Computed values

(001) Sr5O4 surface [I4/m, #87] by DFT (r2SCAN) → ionisation energy 2.29 eV
Ti5Si3 (pentatitanium trisilicide) [I4/mcm, #140] by DFT-PBEsol → average volume per atom 14.8 Å³ per atom; vs experiment: Ti5Si3 (P63/mcm): volume 15.57 Å³/atom (diffraction)
(111) InTe5 surface [Cm, #8] by r²SCAN+rVV10 (remark: perhaps lowered by a distortion) → specific surface energy 0.29 J/m^2
Cu2P7 [C2/m, #12], rhodium dopant on a phosphorus site by r²SCAN, against HSE06's band edges → acceptor ionisation energy (EA − EV) 0.92 eV, ionisation energy of the defect's deepest level with respect to the closer band edge 0.37 eV
(210) Ta2TiB2 surface [P4/mbm, #127] by DFT (r2SCAN) → vacuum work function 4.41 eV
Hf2TiO6 [Pbcn] by r²SCAN+rVV10 → ρ_calc 8.18 g/cm^3, energy above the convex hull of competing phases 24 meV/atom, E_coh 7.61 eV per atom
La3Ga4Ge4 [Immm], (105) surface by r²SCAN+rVV10 → vacuum work function 3.88 eV
GaMgAgSe3 [C2221, #20] by r²SCAN+rVV10 → modulus of rigidity 17 GPa, elastic modulus 47 GPa
K2Ge2O5 (potassium digermanate) [C2/c, #15] by r²SCAN+rVV10 → calculated energy band gap 3.64 eV
ErGaF6 [Fm-3m] by r²SCAN+rVV10 → modulus of rigidity 44 GPa, elastic modulus 115 GPa
SnZr3N [Pm-3m, #221] by DFT (r2SCAN) → formation energy from the elements -0.94 eV per atom
TaCuO3 [C2/m, #12] by hybrid DFT (HSE06) → formation energy from the elements -2.20 eV per atom
Cu2CdSiSe4 [Pmn21], gap: HSE06, wavelength: 589, thickness: 500 by DFT (r2SCAN) → calculated Kane energy parameter of the lowest vertical band-to-band transition 1.25 eV
(10-13) Ti9C2N4 surface [P-3c1, #165] by DFT (r2SCAN) → specific surface energy 2.48 J/m^2
ordered Ba0.2Sr0.8O [C2/m, #12] by r²SCAN+rVV10 → B0 91 GPa
Ti3Ca4O10 [Pbca, #61] by r²SCAN+rVV10 → average volume per atom 11.6 Å³ per atom
SrIn2O4 (strontium indate) [Pnma, #62] by hybrid DFT (HSE06) → calculated energy band gap 3.53 eV; vs experiment: band gap 3.6 eV (tunnel structure)
V16RuTi7O32 [I-42m, #121] by r²SCAN+U (remark: the magnetic order is undecided) → max. atomic moment 2.57 μ_B, saturation magnetic polarisation Js 0.00 T, modulus of the electron spin polarization P(EF) 0.00 %
(11-21) Ru6Nb7B8 surface [P6/m, #175] by DFT (r2SCAN) → specific surface energy 3.12 J/m^2
Sn2O3 [P21/c] by r²SCAN+rVV10 → formation energy from the elements -1.74 eV per atom
Al3NiY [Pnma, #62] by DFT (r2SCAN) → C adsorption energy (r2SCAN) 1.44 eV
TlCdI3 [Pnma] by r²SCAN+rVV10 → electron density-of-states effective mass 1.48 mₑ, hole density-of-states effective mass 1.63 mₑ, closest approach in energy of the next band to the lowest conduction band in the vicinity of the CBM 0.00 eV, m*e along the lightest axis 0.32 mₑ, electron effective mass in the heaviest direction 1.48 mₑ, splitting between the spin-up and spin-down conduction band minima 0.00 eV
ThTi2O6 (thorium titanate) [C2/m, #12] by DFT (r2SCAN) → energy of the self-trapped electron level below the conduction band edge 1.06 eV, self-trapping energy of the electron polaron 0.36 eV, self-trapping energy of a metal- or metalloid-centered electron polaron 0.36 eV
PbC2O4 [C2/c] by r²SCAN+rVV10 → self-trapping energy EST of a hole 0.668 eV, hole polaron level depth (ε_pol − E_VBM) 2.32 eV
GaCdAgTe3 [I-42d, #122] by r²SCAN+rVV10 → average volume per atom 31.6 Å³ per atom
AlFe5 [C2/m, #12], helium interstitial defect by DFT (r2SCAN) → binding energy of an extra helium atom to the host lattice -4.09 eV, volume change on inserting one He atom 8.7 Å^3, M_tot(host cell + one He atom) − M_tot(host cell) 0.49 μ_B
BiAsS3 [Pnma] by hybrid DFT (HSE06) → calculated energy band gap 1.62 eV
(103) NiLaSb2 surface [P4/nmm, #129], non-spin-polarized by r²SCAN+rVV10 → specific surface energy 0.97 J/m^2
SiS2 (silicon disulfide) [P63mc, #186] by r²SCAN+rVV10 → average volume per atom 18.3 Å³ per atom; vs experiment: SiS2 (I-42d): volume 21.34 Å³/atom (diffraction)
double perovskite DyBa2SbO6 by DFT (r2SCAN) → electron density-of-states effective mass 0.40 mₑ, hole density-of-states effective mass 7.30 mₑ, closest approach in energy of the next band to the lowest conduction band in the vicinity of the CBM 0.57 eV, m*e along the lightest axis 0.41 mₑ, electron effective mass in the heaviest direction 0.41 mₑ, splitting between the spin-up and spin-down conduction band minima 0.00 eV
ZrSi15S32 [I-4, #82] by B3LYP → calculated band-gap energy (incl. SOC) 3.71 eV, ρ_calc 2.17 g/cm^3, energy above the convex hull of competing phases 91 meV/atom
6H-perovskite Ru2YBa3O9 by DFT (r2SCAN) → ρ_calc 6.43 g/cm^3, energy above the convex hull of competing phases -2 meV/atom, E_coh 5.75 eV per atom